## B2NP in #156
PBEsol results
remark: without LO-TO splitting
top optical phonon: 964 cm⁻¹

## Ga2Au in #225, 2.5 GPa
WC results
lowest optical phonon at the zone centre (negative if imaginary): 154.5 cm⁻¹

## 2H-silicon carbide
PBE results
calculated band gap: 2.3 eV
experiment: band gap 3.3 eV (2H, 298 K, indirect, approximate)

## alpha-germanium monotelluride in #160, (11-20) biaxial strain, ε = +1%
CHGNet 0.3.0 (machine-learned potential) results
volume: 27 Å³ per atom
experiment: unstrained GeTe (Fm-3m): volume 26.81 Å³/atom (diffraction)